Computed values

At the rVV10 level, ordered Ta₀.₅Nb₀.₅W₅ in P-1 (remark: doubtful: it includes the strain energy of another functional's geometry) shows an E_mix (ref. TaW₅ and NbW₅, both C2/m) of 0.187 meV per atom. According to PBEsol+D3, Cu2SiS2Se in Imm2 has an atomic volume of 18 A^3/atom. According to DFT-HSE06, BaLuTe2 in R-3m (on the lattice of BaLaTe2) has a computed VBM–CBM gap of 0.0 eV. According to DFT-r2SCAN, ScLuRb₂S₄ in P2/m (remark: doubtful) has an effective mass of electrons of 0.66 m_0. According to DFT-r2SCAN, HgGaSe in P-6m2 (remark: without LO-TO splitting) has a highest-frequency Γ mode without LO–TO splitting of 275 1/cm. At the DFT-HSE06 level, Zn₂La₃Ge in Cmmm (remark: without LO-TO splitting) shows a highest-frequency Γ mode without LO–TO splitting of 155 1/cm. According to DFT-HSE06, CdO in Fm-3m (+1.6% biaxial strain in the (001) plane) has an E_strain of 3.792 meV per atom and a mean in-plane normal stress in the tension-positive convention of 2.799 GPa. At the DFT-PBEsol level, CaSe3 in Aea2 shows an atomic volume of 25 A^3/atom. According to MS-PBEl, ReBaN₃ in Cmcm (at the lattice parameters of BaMnN₃) has a density of states N(E) averaged over approximately E_F ± 0.2 eV of 0.284 states/eV per atom. According to DFT-r2SCAN, TaMnCoAl in F-43m (at 3 GPa) (remark: without LO-TO splitting) has a highest-frequency Γ mode without LO–TO splitting of 351 1/cm. At the MACE-MPA-0 (machine-learned potential) level, SnPtPd₂ in P4/mmm (biaxially strained by -4.5% in the (001) plane) (remark: without LO-TO splitting) shows a highest-frequency Γ mode without LO–TO splitting of 216 1/cm. According to DFT-r2SCAN, Ga₄NP₃ in P3m1 (remark: without LO-TO splitting) has a highest-frequency Γ mode without LO–TO splitting of 596 1/cm. According to PBEsol+SOC, AgFeS2 in I-4 has a magnetization M of 0.0 μB/atom. Experimentally, La2O3 (Ia-3) has a volume of 18.62 Å³/atom (diffraction). At the DFT-PBEsol level, La₂O₃ in R-3c shows an atomic volume of 17 A^3/atom. At the vdW-DF3-opt1 level, PdKRb₂Cl₄F₂ in C2/m shows an enthalpy of formation of -1.8 eV per atom. At the DFT-PBEsol level, ordered Ga₀.₅Al₀.₅N in R3m (biaxially strained by +2% in the (0001) plane) (remark: without LO-TO splitting) shows a highest-frequency Γ mode without LO–TO splitting of 694 1/cm. Experimentally, CaSnO3 (orthorhombic, Pnma) has a longitudinal speed of sound of 6.97 km/s (polycrystal) and a transverse speed of sound of 4.02 km/s (polycrystal). According to DFT-PBEsol, cubic perovskite CaSnO3 in Pm-3m has a polycrystalline Poisson's ratio ν (Hill average) of 0.270, a v_L (polycrystal) of 7.272 km s⁻¹, a shear sound speed (polycrystalline) of 4.080 km s⁻¹ and a Debye temperature from elastic constants of 574.5 K. According to SCAN+rVV10, Heusler SnPd₂Sc (uniaxially strained by +1% along [001]) has a density of states N(E) averaged over approximately E_F ± 0.2 eV of 0.431 states/eV per atom, an average Fermi velocity of 5.463 10⁵ m/s, an E_strain of 0.211 meV per atom and a σ (uniaxial, tension positive) of 0.428 GPa. According to rev-vdW-DF2, W5MoN6 in P-6m2 has a density of states N(E) averaged over approximately E_F ± 0.4 eV of 0.518 states/eV per atom. In the lab, Ti2ZrO6 (srilankite, Pbcn) at ambient pressure shows a density of 4.77 g/cm³. At the DFT-r2SCAN level, Ti₂ZrO₆ in Cm (at 10 GPa) shows a lattice parameter a of 9.679 angstrom, a unit-cell edge length b of 3.596 angstrom, a cell length c of 6.521 angstrom, a theoretical density of 4.755 g/cm³, a ⟨d_NN⟩ of 1.865 angstrom and a min. Zr–1NN distance of 2.034 angstrom. At the MN15-L level, Ti₃Pb₂O₈ in C2/m (biaxially strained by +1.5% in the (010) plane) shows a computed VBM–CBM gap of 2.4 eV. At the TASK level, MoVSSe₃ in P3m1 (at the lattice parameters of TaMoSSe₃) shows a magnetization M of 0.2 μB/atom. According to DFT-PBEsol, Cu₂Rb₂SSe in Amm2 has a Voigt–Reuss–Hill shear modulus of 8.13 GPa, an E_VRH of 21.22 GPa, a polycrystalline Poisson's ratio ν (Hill average) of 0.304, a v_L (polycrystal) of 2.800 km s⁻¹ and a shear sound speed (polycrystalline) of 1.485 km s⁻¹. At the DFT (LDA) level, SrBi2S4 in Cmcm (remark: doubtful: it includes the strain energy of another functional's geometry) shows an enthalpy of formation of -1.0 eV per atom.